DFT results

When Tl2TeI6 [No. 225] is calculated with PBEsol, the computed minimum direct band gap is 1.414 eV. Measurements on Tl2TeI6 (P21/c) find an optical gap of 1.47 eV (optical). When H2NiO2 [No. 164] (external pressure of 1 GPa) is calculated with LDA+U, the largest single-site spin moment (m_max) is 1.767 Bohr magnetons. When H2NiO2 (beta, brucite type, P-3m1) at ambient pressure is measured, the ordered moment is 2 μB (powder, for Ni, neutron diffraction).